Crystal  Space group  System  measured  Theory  Mean atomic volume [Å³/atom]
Sn4Si4C5Ge3  Pm, monoclinic  ε_biax = -1.5% in the (100) plane  -  DFT (r2SCAN)  16.6
CdPSe3  R-3  -  -  r2SCAN+D3(BJ)  24.7
NaClF2  R-3m, rhombohedral  -  -  PET-MAD-S 1.6 (machine-learned potential)  15.9
intermetallic TaRhIr2  P4/mmm, tetragonal  -  -  DFT (PBEsol)  14.5
PdSe  P42/m  -  PdSe (P42/mbc): volume 19.50 Å³/atom (153 K, diffraction)  MACE-MPA-0 (machine-learned potential)  20.9
Mg2SnGeO6  R3  at 8 GPa  -  SevenNet-0 (machine-learned potential)  10.4
Sr4As2O  I4/mmm, tetragonal  -  -  SevenNet-0 (machine-learned potential)  28.0
magnesium zinc oxide MgZn3O4  P3m1, trigonal  ε_biax = -2.4% in the (0001) plane  -  SevenNet-0 (machine-learned potential)  12.0
NiIrCl6  C2  -4.5% uniaxial strain along [100]  -  PBE+D3(BJ)  21.1
Ba3FeN3  P63/m  -3% biaxial strain in the (0001) plane  -  DFT (PBEsol)  21.0
strontium titanium zirconium oxide Sr2TiZrO6  P4/mmm, tetragonal  -  -  DFT (r2SCAN)  13.2
Ga3NO3  P63/m, hexagonal  ε_biax = +2.4% in the (10-10) plane  -  PET-MAD-S 1.6 (machine-learned potential)  13.3